| Crystal | Space group | System | Theory | Remark | Result | measured |
|---|---|---|---|---|---|---|
| loellingite iron diarsenide | - | - | r²SCAN | - | formation energy -0.14 eV per atom | formation enthalpy = -86 kJ/mol (powder, high-temperature calorimetry by Stolyarova) |
| PtPdPb | C2/m | - | HSE | - | volume 18.2 Å³ per atom | - |
| Mg2CdZnO4 | Cm | - | HSE | - | calculated smallest direct gap 2.967 eV | - |
| KAgZn3O4 | Cm | +1.6% biaxial strain in the (010) plane | HSE | - | longest distance from Ag to its first shell of neighbours 2.345 Å; strain normal to the (010) plane -1.308 % | - |
| Mg2Zn6S5Se3 | P3m1 | - | HSE | doubtful: it includes the strain energy of another functional's geometry | formation energy -1.06 eV per atom | - |
| K2CoF2Br2 | C2/m | - | r2SCAN+rVV10 | - | formation energy -2.17 eV per atom | - |
| Sn3S3Se2Te | P3m1 | - | r2SCAN+D3(BJ) | - | formation energy -0.15 eV per atom | - |
| ZnVF6 | P312 | - | r2SCAN+rVV10 | - | spin polarisation near the Fermi level 100 %; largest spin moment on one atom 0.874 μB | - |
| YGaAl2N4 | Pmm2 | - | optPBE-vdW | without LO-TO splitting | highest zone-center phonon frequency 682 cm⁻¹ | - |
| ScPt2Si2 | C2/m | - | GGA-PBEsol | - | resistivity at 300 K 17.8 μΩ cm | - |
| BaS (barium sulfide) | P6_3/mmc | - | GGA-PBEsol | - | lowest optical phonon at the zone centre (negative if imaginary) 81.06 cm⁻¹; mean lattice thermal conductivity at 300 K 4.780 W/(m K); lattice thermal conductivity across the c axis at 300 K 4.556 W/(m K); lattice thermal conductivity along the c axis at 300 K 5.228 W/(m K); mean lattice thermal conductivity at 300 K with a single isotope of each element 4.804 W/(m K) | - |
| AgAlTe2 (silver aluminum telluride) | I-42d | (110) in-plane biaxial strain of +1.6%, no out-of-plane cell relaxation | r²SCAN | - | mean distance to the nearest neighbour 2.698 Å; shortest distance from Al to its first shell of neighbours 2.655 Å; longest distance from Al to its first shell of neighbours 2.662 Å | - |
| Pb2CGe | R3m | - | r²SCAN | - | density 8.259 g/cm³; mean distance to the nearest neighbour 2.450 Å; lattice constant a 4.101 Å; lattice constant c 41.32 Å; mean distance from the Pb site to its first shell of neighbours 2.498 Å | - |
| MnRh2Al3 | P4/mmm | (110)-plane biaxial strain: +1% | MACE-MPA-0 (machine-learned potential) | without LO-TO splitting | highest zone-center phonon frequency 329 cm⁻¹ | - |
| Cs4SiGeS6 | Cm | at 2 GPa | r²SCAN | - | lowest optical phonon at the zone centre (negative if imaginary) 25.23 cm⁻¹ | - |
| YSc2Rh3Ni6 | C2/m | - | GAM | - | net magnetic moment 0.27 μB per atom | - |
| FeIr2Mg3 | P4/mmm | - | GGA-PBEsol | not the ground state | net magnetic moment 0.48 μB per atom | - |
| HgZnSeTe | Cc | - | HSE | - | formation energy -0.51 eV per atom | - |
| HgN2 | C2/m | - | r²SCAN | without LO-TO splitting | highest zone-center phonon frequency 2478 cm⁻¹ | - |
| MgIn2S4 (magnesium indium sulfide) | I-4 | - | PET-MAD-S 1.6 (machine-learned potential) | - | shear modulus (Hill average) 16.24 GPa; Young's modulus (Hill average) 41.85 GPa; elastic constant C11 42.41 GPa; elastic constant C12 27.13 GPa; elastic constant C13 27.77 GPa; elastic constant C33 47.52 GPa | - |
| AgCr2BiF8 | I422 | - | LDA | - | net magnetic moment 0.67 μB per atom | - |
| K2Li4BiAs | Pmm2 | - | LDA | doubtful: the gap is so narrow that the bands may be inverted | mean electron effective mass 0.12 electron masses | - |
| SrScGa | P4/nmm | at the lattice parameters of SrScSn | GGA-PBEsol | doubtful | resistivity from phonons at 300 K (in the basal plane) 107.7 μΩ cm; resistivity from phonons at 300 K (along c) 112.0 μΩ cm; electron-phonon coupling constant λ 0.320; electrons' mean free path at 300 K 4.846 nm | - |
| AlGa2P2Sb | Cm | +1% biaxial strain in the (100) plane | r²SCAN | - | lattice constant a 13.28 Å; lattice constant b 4.059 Å; lattice constant c 5.743 Å; density 4.162 g/cm³; mean distance to the nearest neighbour 2.417 Å; shortest distance from Sb to its first shell of neighbours 2.605 Å | - |